First-principles data

Formula  Space group  Case  Method  Remark  Result  measured
GaSc2InN4  P1  -  PET-MAD-S 1.6+D3(BJ) (machine-learned potential)  doubtful: it relaxed to a cell whose proportions differ from the given one's by over 8%  formation energy per atom -1.17 eV atom⁻¹  -
TlVO3  Pbcm  (010) surface, 16.4 Å film  PET-OMAD-S (machine-learned potential)  -  surface formation energy 0.22 J m-2  -
TaNbO5  Pmc21  -  DFT (PBEsol)  -  formation energy per atom -2.77 eV atom⁻¹  -
scandium monoselenide (ScSe)  -  (001) thin film, about 8 Å thick  DFT (PBEsol)  -  cell parameter a 3.813 Å; nearest-neighbor distance averaged over all atoms 2.609 Å; out-of-plane distance between the outermost atoms 5.792 Å  -
WMo2S6  Cm  -  PBE+D3(BJ)  -  calculated VBM–CBM gap 0.79 eV  -
Sc2Ni2In  P4/mbm  neutral scandium-on-indium antisite (Sc_In), 30-atom cell  DFT (PBEsol)  doubtful: the average over energy may be far from the value at the Fermi level itself, and can even change the other way  density of states within about 0.4 eV of the Fermi energy 0.735 states/eV per atom  -
titanium ditelluride (TiTe2)  R3m  atomically thin sheet, 1 layer  rev-vdW-DF2  -  nearest-neighbor distance averaged over all atoms 2.793 Å; out-of-plane distance between the outermost atoms 3.576 Å; cell parameter a 3.717 Å  -
Mo2Se3Te  P3m1  neutral F interstitial, 24-atom cell  HSE06 hybrid DFT  doubtful  calculated widest DOS gap near the Fermi level EF 0.359 eV  Mo2Se3Te (alloy, P63/mmc): optical gap 1.42 eV (1 layer, photoluminescence peak)
hcp copper  P6_3/mmc  (0001) facet, 6.2 Å film  DFT (PBE)  doubtful  density of states within about 0.2 eV of the Fermi energy 0.360 states/eV per atom  -
ScAl3O6  Cm  -  DFT (PBEsol)  -  calculated VBM–CBM gap 4.29 eV  -
layered LiMoO2  R-3m  (11-20) facet, 8.3 Å film  DFT-LDA  -  calculated VBM–CBM gap 0.00 eV  -
Si3GeC4  P-43m  Sb substituting for Ge, 1 in 4  PBEsol+D3(BJ)  doubtful: it includes the strain energy of another functional's geometry  substitutional energy 3.02 eV  -
Ta3CN2  Ama2  (010) surface, 9.0 Å film  DFT (PBEsol)  -  work function 4.69 eV  -
Cd2ZnSe3  I-4m2  -  DFT (PBEsol)  doubtful: it includes the strain energy of another functional's geometry  formation energy per atom -0.57 eV atom⁻¹  -
Bi2SbGaTe6  Cm  atomically thin sheet, 1 layer  DFT-LDA  doubtful: it includes the strain energy of another functional's geometry  formation energy per atom -0.07 eV atom⁻¹  -
alpha-germanium selenide  -  atomically thin sheet, 4 layers  HSE06@PBE  -  calculated lowest direct band-gap energy E_dir 1.351 eV  GeSe (Pnma): smallest direct gap 1.52 eV (nanostructure, 4 layers, diffuse reflectance)
MgHgSeTe  R3m  neutral hydrogen interstitial (H_i), 28-atom cell, from the pure elements  r2SCAN meta-GGA  doubtful  formation energy E_f 1.56 eV  -
Mo2S3Se  Cm  atomically thin sheet, 1 layer  HSE06@PBE  doubtful  electron affinity 3.54 eV  -
CuGaI4  C2/m  atomically thin sheet, 2 layers  r2SCAN meta-GGA  -  work function 5.14 eV  -
zinc blende boron phosphide  F-43m  (110) facet, 12.8 Å film  PBEsol+D3  -  calculated lowest direct band-gap energy E_dir 1.395 eV  BP (F-43m): smallest direct gap 4.25 eV (film, photo- and electroreflectance)
Ti2RuAl3  I-4m2  germanium on the aluminum site (Ge_Al) (next to 6 Al and 6 Ti), 8.33% Ge  DFT (PBEsol)  -  cell parameter a 4.019 Å; length of lattice vector c 22.69 Å; average bond length at the dopant site (12 nearest neighbors) 2.861 Å; atomic volume change ΔΩ/Ω0 -0.217 %  -
Hf4TiN5  I4/mmm  (110) surface, 8.9 Å film  RPBE  doubtful: it includes the strain energy of another functional's geometry  surface formation energy 1.30 J m-2  -
W2MoGeSi5  Cm  neutral silicon vacancy (V_Si) (next to 1 Ge, 1 Mo, 4 Si and 4 W), 27-atom cell  r2SCAN meta-GGA  -  density of states within about 0.4 eV of the Fermi energy 0.349 states/eV per atom  -
MgCd3S4  P2_1/m  (010) facet, 9.5 Å film  r2SCAN meta-GGA  doubtful: it includes the strain energy of another functional's geometry  surface formation energy 0.84 J m-2  -